- SrCoPd (P4/nmm): r²SCAN density 6.22 g/cm3, energy relative to competing phases 355 meV per atom, E_coh 3.59 eV/atom, N(EF) 0.50 per eV per atom
- BaMn2N2 (P3): r²SCAN atomic volume 17.3 Å^3/atom
- BiGaMn2Te4Zn2 (#31): r2SCAN+rVV10 net spin moment 0.00 μ_B/atom
- GeHgSe (#11): r2SCAN+rVV10 bulk modulus K 29 GPa
- disilver selenide (#63), no spin: r²SCAN atomic volume 22.9 Å^3/atom; vs observed: Ag2Se (P212121): volume = 19.86 Å³/atom (290 K, diffraction)
- Mn3MoN4 (#164): r²SCAN net spin moment 0.00 μ_B/atom
- F5IrTi (#65): r2SCAN+U E_f -2.75 eV/atom
- divanadium pentoxide (#43): r2SCAN+rVV10 density 2.70 g/cm3, energy relative to competing phases 83 meV per atom, E_coh 5.87 eV/atom; vs observed: V2O5 (Pmmn): cohesive energy = 5.56 eV per atom; V2O5 (rhombic, Pmmn): density = 3.357 g/cm³ (291 K)